First-principles data

Within r²SCAN, trigonal Al$_3$CuPt (P3m1, no. 156) is found to have an elastic stiffness c33 of 317.6 GPa, an elastic stiffness c44 of 78.87 GPa, a direction-averaged Drude plasma frequency of 5.357 eV, an intraband plasma frequency ω$_p$ (E ∥ ab) of 5.621 eV, a Drude plasma frequency for light polarized along c of 4.786 eV and a ⟨ρλ⟩ (orientational average) of 16.83 10⁻¹⁶ Ω m².
hexagonal Mo$_3$N$_4$Nb (P$\bar{6}$m2, no. 187) was studied in r²SCAN, where its elastic stiffness c33 equals 742.0 GPa, its elastic stiffness c44 equals 242.8 GPa, its Poisson's ratio (Hill) equals 0.236, its v$_L$ (polycrystal) equals 8.638 km s⁻¹, its v$_t$ (polycrystal) equals 5.078 km s⁻¹ and its Debye temperature from elastic wave velocities equals 772.7 K.
Within GGA-PBEsol, trigonal InN$_3$ScY (P3m1, no. 156) is found to have an elastic stiffness c33 of 344.2 GPa, an elastic stiffness c44 of 88.25 GPa, a Poisson's ratio (Hill) of 0.261, a v$_L$ (polycrystal) of 7.145 km s⁻¹, a v$_t$ (polycrystal) of 4.062 km s⁻¹ and a Debye temperature from elastic wave velocities of 577.3 K.
Within GGA-PBEsol, tetragonal N$_3$NbTaTi (I4mm, no. 107) is found to have an elastic stiffness c33 of 742.5 GPa, an elastic stiffness c44 of 109.9 GPa, a direction-averaged Drude plasma frequency of 9.235 eV, an intraband plasma frequency ω$_p$ (E ∥ ab) of 9.758 eV, a Drude plasma frequency for light polarized along c of 8.087 eV and a ⟨ρλ⟩ (orientational average) of 5.128 10⁻¹⁶ Ω m².
Within GGA-PBE, AlB2-type TiB2 (P6/mmm) is found to have an elastic stiffness c33 of 451.0 GPa, an elastic stiffness c44 of 256.5 GPa, a Poisson's ratio (Hill) of 0.123, a v$_L$ (polycrystal) of 11.53 km s⁻¹, a v$_t$ (polycrystal) of 7.558 km s⁻¹ and a Debye temperature from elastic wave velocities of 1205 K. In the lab, it shows a C33 of 440 GPa (hexagonal, single crystal, 298 K), a C44 of 262.6 GPa (single crystal, 300 K), a Poisson's ratio of 0.11 (AlB2 type), a longitudinal speed of sound of 11.23 km/s (ceramic, hot pressed, 98.9% TiB2, 1% void fraction), a transverse speed of sound of 7000 m/s (ceramic) and a Debye temperature of 807 K (calorimetric, low-temperature heat capacity).
Within GGA-PBEsol, trigonal ordered Sc$_{0.5}$Al$_{0.5}$N (P3m1, no. 156) is found to have an elastic stiffness c33 of 177.6 GPa, an elastic stiffness c44 of 72.32 GPa, a Poisson's ratio (Hill) of 0.330, a v$_L$ (polycrystal) of 8.540 km s⁻¹, a v$_t$ (polycrystal) of 4.299 km s⁻¹ and a Debye temperature from elastic wave velocities of 622.3 K.
hexagonal AgCl (P6$_3$mc, no. 186) was studied in GGA-PBEsol, where its elastic stiffness c33 equals 39.12 GPa, its elastic stiffness c44 equals 2.02 GPa, its Poisson's ratio (Hill) equals 0.471, its v$_L$ (polycrystal) equals 2.993 km s⁻¹, its v$_t$ (polycrystal) equals 0.703 km s⁻¹ and its Debye temperature from elastic wave velocities equals 81.25 K. Experiment gives AgCl (Fm-3m) a Poisson's ratio of 0.414 (isotropic average of measured elastic constants) and a Debye temperature of 180 K (calorimetric, Debye fit near T = 0.3 theta). Experiment gives AgCl (rock salt, Fm-3m) a longitudinal speed of sound of 3.114 km/s (295 K, Hill average of single-crystal elastic constants, ultrasonic pulse) and a transverse speed of sound of 1.206 km/s (300 K, Hill average of single-crystal constants, ultrasonic pulse).
Within r²SCAN, trigonal C$_3$HfTi$_2$ (P$\bar{3}$m1, no. 164) is found to have an elastic stiffness c33 of 495.5 GPa, an elastic stiffness c44 of 190.2 GPa, a direction-averaged Drude plasma frequency of 3.780 eV, an intraband plasma frequency ω$_p$ (E ∥ ab) of 3.747 eV, a Drude plasma frequency for light polarized along c of 3.846 eV and a ⟨ρλ⟩ (orientational average) of 24.40 10⁻¹⁶ Ω m².
tetragonal CaP$_2$Ru$_2$ (I4/mmm, no. 139) was studied in GGA-PBEsol, where its elastic stiffness c33 equals 144.5 GPa, its elastic stiffness c44 equals 75.78 GPa, its Poisson's ratio (Hill) equals 0.208, its v$_L$ (polycrystal) equals 6.196 km s⁻¹, its v$_t$ (polycrystal) equals 3.762 km s⁻¹ and its Debye temperature from elastic wave velocities equals 494.4 K.
VZrTiN3 (I4mm) was studied in GGA-PBEsol, where its elastic stiffness c33 equals 515.2 GPa, its elastic stiffness c44 equals 118.7 GPa, its Poisson's ratio (Hill) equals 0.263, its v$_L$ (polycrystal) equals 8.742 km s⁻¹, its v$_t$ (polycrystal) equals 4.957 km s⁻¹ and its Debye temperature from elastic wave velocities equals 760.3 K.
tetragonal Cu$_2$NiPt (I4/mmm, no. 139) was studied in r²SCAN, where its elastic stiffness c33 equals 249.0 GPa, its elastic stiffness c44 equals 87.40 GPa, its direction-averaged Drude plasma frequency equals 6.008 eV, its intraband plasma frequency ω$_p$ (E ∥ ab) equals 6.278 eV, its Drude plasma frequency for light polarized along c equals 5.427 eV and its ⟨ρλ⟩ (orientational average) equals 7.425 10⁻¹⁶ Ω m².
Within GGA-PBEsol, rutile-type O$_2$Os is found to have an elastic stiffness c33 of 691.1 GPa, an elastic stiffness c44 of 103.3 GPa and a Poisson's ratio (Hill) of 0.363.
Within GGA-PBEsol, tetragonal B$_2$NP (P$\bar{4}$m2, no. 115) (+3% uniaxial strain along [001]) is found to have an elastic stiffness c33 of 498.4 GPa, an elastic stiffness c44 of 231.8 GPa, an elastic strain energy of 10.86 meV atom⁻¹, a uniaxial stress σ (positive in tension) of 13.67 GPa, a Poisson's ratio (Hill) of 0.135 and a v$_L$ (polycrystal) of 12.48 km s⁻¹.
Within GGA-PBEsol, hexagonal Al$_3$Pt (P$\bar{6}$m2, no. 187) is found to have an elastic stiffness c33 of 207.1 GPa, an elastic stiffness c44 of 31.37 GPa, a Poisson's ratio (Hill) of 0.377, a v$_L$ (polycrystal) of 4.565 km s⁻¹, a v$_t$ (polycrystal) of 2.029 km s⁻¹ and a Debye temperature from elastic wave velocities of 272.6 K.
Within GGA-PBEsol, rhombohedral Ca$_2$ClN (R$\bar{3}$m, no. 166) is found to have an elastic stiffness c33 of 112.9 GPa, an elastic stiffness c44 of 35.67 GPa, a Poisson's ratio (Hill) of 0.232, a v$_L$ (polycrystal) of 6.428 km s⁻¹, a v$_t$ (polycrystal) of 3.799 km s⁻¹ and a Debye temperature from elastic wave velocities of 474.1 K.
NbSiC2 (P-4m2) was studied in GGA-PBEsol, where its elastic stiffness c33 equals 320.8 GPa, its elastic stiffness c44 equals 45.29 GPa, its Poisson's ratio (Hill) equals 0.362, its v$_L$ (polycrystal) equals 7.697 km s⁻¹, its v$_t$ (polycrystal) equals 3.578 km s⁻¹ and its Debye temperature from elastic wave velocities equals 522.3 K.